{"compound": "HgCdS2", "space_group": "I-42d", "method": "r2SCAN+rVV10", "bulk modulus B_0 [GPa]": 62}
{"compound": "Sc5Si3 (0001) [P6_3/mcm]/CaMg2Sb2 (0001) [P-3m1]", "method": "r2SCAN+rVV10", "shortest interatomic distance across the interface [Å]": 2.71, "interfacial dipole energy [eV]": -0.329}
{"compound": "NaCl (100) [Fm-3m]/ZnAl2O4 (100) [Fd-3m]", "method": "r2SCAN+rVV10", "shortest interatomic distance across the interface [Å]": 2.13, "interfacial dipole energy [eV]": -2.13}
{"compound": "Fm-3m ZrO2(110) on P-1 In4Sn3O12(001), fit 2", "method": "r2SCAN+rVV10", "interfacial work of separation [J/m2]": 1.87, "shortest interatomic distance across the interface [Å]": 2.04, "interfacial dipole energy [eV]": -0.726}
{"compound": "MgO (100) [Fm-3m] grown on InSb (110) [F-43m], coincidence cell 2", "method": "r2SCAN+rVV10 with HSE06 band edges", "VBM of MgO relative to InSb [eV]": -2.10, "CBM of MgO relative to InSb [eV]": 4.50}
{"compound": "ZnS", "space_group": "Pbam", "experiment": "ZnS (P63mc): volume 19.81 Å³/atom (diffraction)", "method": "r2SCAN", "V/N [Å^3/atom]": 19.8}
{"compound": "MgCl2 (0001) [P-3m1]/CuBSe2 (101) [I-42d], coincidence cell 2", "method": "r2SCAN+rVV10", "interfacial work of separation [J/m2]": 0.210, "shortest interatomic distance across the interface [Å]": 3.33, "interfacial dipole energy [eV]": -0.154}
{"compound": "AlGaN2 (110) [Pmc2_1] [wurtzite (10-10)] grown on YVO4 (110) [I4_1/amd], coincidence cell 2", "method": "r2SCAN+rVV10 with HSE06 band edges", "VBM of AlGaN2 relative to YVO4 [eV]": 2.40, "CBM of AlGaN2 relative to YVO4 [eV]": 2.33}
{"compound": "In0.1875Ga0.8125As0.25Sb0.75/In0.0625Al0.9375As0.0625Sb0.9375 heterostructure on a (001) In0.0625Al0.9375As0.0625Sb0.9375 substrate", "method": "HSE06 + spin-orbit coupling", "CBM of In0.0625Al0.9375As0.0625Sb0.9375 relative to In0.1875Ga0.8125As0.25Sb0.75 [eV]": 0.872, "VBM of In0.1875Ga0.8125As0.25Sb0.75 relative to In0.0625Al0.9375As0.0625Sb0.9375 [eV]": 0.382, "computed energy gap of In0.1875Ga0.8125As0.25Sb0.75 [eV]": 0.237, "computed energy gap of In0.0625Al0.9375As0.0625Sb0.9375 [eV]": 1.49}
{"compound": "Ti3AlN (100) [Pm-3m] on top of BP (100) [F-43m]", "method": "r2SCAN+rVV10 with HSE06 band edges", "remark": "this method failed a lab check: a barrier's change between two metals on one substrate", "n-type SBH [eV]": 0.987, "p-type SBH [eV]": 0.963}
{"compound": "hexagonal ZrAl3", "space_group": "P6_3/mmc, No. 194", "method": "r2SCAN", "net magnetic moment μ [μ_B/atom]": 0.00}
{"compound": "Al2O3 (01-12) [R-3c] grown on SiO2 (001) [P4_12_12]", "method": "r2SCAN+rVV10 with HSE06 band edges", "VBM of Al2O3 relative to SiO2 [eV]": 0.513, "CBM of Al2O3 relative to SiO2 [eV]": 1.15}
{"compound": "SrS (100) [Fm-3m]/UO3 (100) [Pm-3m]", "method": "r2SCAN+rVV10", "interfacial work of separation [J/m2]": 0.596, "shortest interatomic distance across the interface [Å]": 2.49, "interfacial dipole energy [eV]": -1.22}
{"compound": "Bi2Se3O10 (100) [C2/c]/HfO2 (100) [P4_2/nmc]", "method": "r2SCAN+rVV10", "interfacial work of separation [J/m2]": 0.986, "shortest interatomic distance across the interface [Å]": 1.79, "interfacial dipole energy [eV]": 1.97}
{"compound": "HfO2 (001) [Pbca]/CaTe (100) [Fm-3m]", "method": "r2SCAN+rVV10", "interfacial work of separation [J/m2]": 1.03, "shortest interatomic distance across the interface [Å]": 2.26, "interfacial dipole energy [eV]": 0.820}
{"compound": "Pt (111) [Fm-3m]/CaWO4 (112) [I4_1/a], coincidence cell 2", "method": "r2SCAN+rVV10", "remark": "this method failed a lab check: work of separation", "interfacial work of separation [J/m2]": 0.736}
{"compound": "Ni3P (110) [I-4]/MgO (100) [Fm-3m]", "method": "r2SCAN+rVV10", "shortest interatomic distance across the interface [Å]": 2.17, "interfacial dipole energy [eV]": 2.26}
{"compound": "YMg (110) [Pm-3m]/GaN (110) [F-43m]", "method": "r2SCAN+rVV10", "remark": "this method failed a lab check: work of separation", "interfacial work of separation [J/m2]": 2.71}
{"compound": "P63mc CdS(10-10) on Fm-3m MgO(100)", "method": "r2SCAN+rVV10 with HSE06 band edges", "VBM of CdS relative to MgO [eV]": 0.673, "CBM of CdS relative to MgO [eV]": -3.83}
{"compound": "bilayer with ZrSSe on top of WSSe", "method": "r2SCAN+rVV10 with HSE06 band edges", "remark": "this method failed a lab check: barrier for holes", "VBM of WSSe relative to ZrSSe [eV]": 1.05}
{"compound": "CaF2 (110) [Fm-3m] grown on CaMoO4 (001) [I4_1/a], coincidence cell 3", "method": "r2SCAN+rVV10 with HSE06 band edges", "VBM of CaF2 relative to CaMoO4 [eV]": -1.65, "CBM of CaF2 relative to CaMoO4 [eV]": 3.02}
{"compound": "Fm-3m NaI(100) on P4/nmm BaHBr(001)", "method": "r2SCAN+rVV10 with HSE06 band edges", "VBM of NaI relative to BaHBr [eV]": -0.414, "CBM of NaI relative to BaHBr [eV]": -0.0258}
{"compound": "orthorhombic Zn2MnO3", "space_group": "Pmc2_1, No. 26", "method": "r2SCAN", "mass density [g/cm³]": 5.30, "signed distance to the hull of all other phases (positive above) [meV/atom]": 17, "cohesive energy [eV atom⁻¹]": 4.16}
{"compound": "NaMgF3 (001) [Pnma]/ZnSnF6 (01-12) [R-3]", "method": "r2SCAN+rVV10", "interfacial work of separation [J/m2]": 0.915, "shortest interatomic distance across the interface [Å]": 1.97, "interfacial dipole energy [eV]": -1.38}